Computed values

formula	space group	system	theory	remark	result	lab value
Fe1 Mn1	Pm3̄m, #221	-	MS2	-	density of states within about 0.2 eV of the Fermi level 0.857 states/eV per atom; mean Fermi velocity 3.728 10⁵ m/s; spin polarisation near the Fermi level 50.30 %; largest spin moment on one atom 1.894 μB	-
C2 In1 V1	P3m1, #156	-1% uniaxial strain parallel to [0001]	PBEsol	doubtful	density of states within about 0.2 eV of the Fermi level 0.312 states/eV per atom	-
RuCoB2	P21/m	-	PBE	-	density of states within about 0.2 eV of the Fermi level 0.859 states/eV per atom	-
Al5 Ni2	R3̄m, #166	(0001) in-plane biaxial strain of +1.6%, no out-of-plane cell relaxation	LAK	-	density of states within about 0.2 eV of the Fermi level 0.338 states/eV per atom	-
Co7 Mn1	P4/mmm, #123	+4.5% uniaxial strain parallel to [100]	PBEsol	doubtful	density of states within about 0.2 eV of the Fermi level 1.544 states/eV per atom; spin polarisation near the Fermi level -21.41 %; largest spin moment on one atom 1.835 μB; energy relative to the unstrained cell 12.56 meV/atom	-
Co1 La2 O6 Ti1	Fm3̄m, #225	under an applied pressure of 4 GPa	TPSS	-	density of states within about 0.2 eV of the Fermi level 0.231 states/eV per atom; spin polarisation near the Fermi level 99.99 %; largest spin moment on one atom 0.934 μB	Co1 La2 O6 Ti1 (P21/c) at ambient pressure: ordered moment 2.88 μB (for Co, 1.5 K, neutron powder diffraction)
Hf1 Se6 Ta1 V1	P3m1, #156	(0001) in-plane biaxial strain of +3%, no out-of-plane cell relaxation	optB88-vdW	-	density of states within about 0.2 eV of the Fermi level 0.485 states/eV per atom; spin polarisation near the Fermi level 43.37 %; largest spin moment on one atom 1.347 μB	-
Sr2ZrRuO6	I4/m	+1.2% uniaxial strain along [100]	PBEsol	-	density of states within about 0.2 eV of the Fermi level 0.259 states/eV per atom; spin polarisation near the Fermi level -94.00 %; largest spin moment on one atom 1.062 μB; energy relative to the unstrained cell 1.027 meV/atom; uniaxial stress, positive in tension 2.261 GPa	-
Cd3SiS	P3m1	-	r2SCAN+SOC	-	density of states within about 0.2 eV of the Fermi level 0.393 states/eV per atom	-
Ba1 Te6 Zr1	Amm2, #38	+0.75% equibiaxial strain in (001)	rev-vdW-DF2	doubtful	density of states within about 0.2 eV of the Fermi level 0.369 states/eV per atom	-
Ba1 Cu2 Mn1	P4/mmm, #123	-	PBE	-	density of states within about 0.2 eV of the Fermi level 0.656 states/eV per atom; mean Fermi velocity 4.485 10⁵ m/s; spin polarisation near the Fermi level -32.68 %; largest spin moment on one atom 3.640 μB	-
thorium monosilicide	P6₃/mmc, #194	+3% uniaxial strain parallel to [0001]	PBEsol	-	density of states within about 0.2 eV of the Fermi level 0.362 states/eV per atom; mean Fermi velocity 2.659 10⁵ m/s; energy relative to the unstrained cell 14.77 meV/atom; uniaxial stress, positive in tension 4.796 GPa	-